Computed values

Calculations on Ba₂NiZn₄ [I4/mmm, no. 139] with r2SCAN yield an interband ε2 (3 eV) of 11 and an interband ε2 (5 eV) of 3.8. With r2SCAN+U, we obtain for MgNiSnO(PO4)2 [Pnma] an electron density of states mass of 0.48 m_e, an effective density of conduction states at 300 K of 8.3e+18 per cm³, a distance to the next conduction band of its spin of 0.31 eV, a distance to the conduction bottom of the other spin of 0.01 eV, a hole mass of 3.3 m_e and a hole density of states mass of 3.5 m_e. With r2SCAN, we obtain for Sc₆Co₅Rh [Cmmm, no. 65] a net moment of 0.03 μB/atom. With r2SCAN+rVV10, we obtain for Cs₂TlCuBr₄ [Cmcm, no. 63] an energy of formation of -1.24 eV/atom. Calculations on MnGeO [P1, no. 1] with r2SCAN (remark: metallic, and in good metals electrons carry most of the heat) yield a bulk over shear modulus of 2.08, a longitudinal sound speed of 4.45 km/s, a transverse sound speed of 2.41 km/s, a mean sound speed of 2.68 km/s, a Debye temperature of 326 K and a minimum lattice thermal conductivity of 0.85 W/(m K). Calculations on LaY(PO4)2 [P-3m1] with r2SCAN yield a bulk modulus of 110 GPa. Calculations on Li₂Ag₃OsO₆ [C2/m, no. 12] with r2SCAN yield a nearest neighbours (Os–O) of 1.88 Å, a nearest neighbours (Ag–O) of 2.07 Å and a nearest neighbours (Li–O) of 2.07 Å. Calculations on Cu2SnSe2S [Cmc21] with r2SCAN yield a shear modulus of 26.3 GPa, a Young's modulus of 69.5 GPa, a Poisson ratio of 0.32, a density of 5.44 g/cm³, a hydrostatic bulk modulus of 65.4 GPa and a universal anisotropy index of 0.36. Calculations on Ca₂RuSbO₆ [P2₁/c, no. 14] with r2SCAN shifted to the HSE06 gap yield a calculated onset above band gap of 0.00 eV, an onset of direct absorption at 10 per μm of 2.29 eV, a direct absorption at 589 nm of 0.00 per μm and an efficiency of an ideal solar cell 0.5 μm thick by direct absorption of 17.2 %. Calculations on U₂NpO₆ [P-3m1, no. 164] with r2SCAN+U yield a sizes of spin moments (with spin-orbit coupling, U) of 1.60 μB, a sizes of spin moments (with spin-orbit coupling, Np) of 2.59 μB and a net spin moment (with spin-orbit coupling) of 6.65 μB per formula unit. Experimentally, Ca3SiO (Pnma) has a volume of 20.98 Å³/atom (diffraction). Calculations on orthorhombic antiperovskite Ca₃SiO [Pnma, no. 62] with r2SCAN yield a volume of 20.8 Å³/atom. With r2SCAN, we obtain for La₂NiAs₂ [P6₃/mmc, no. 194] a resistivity times mean free path along worst axis of 124 ×10⁻¹⁶ Ω m².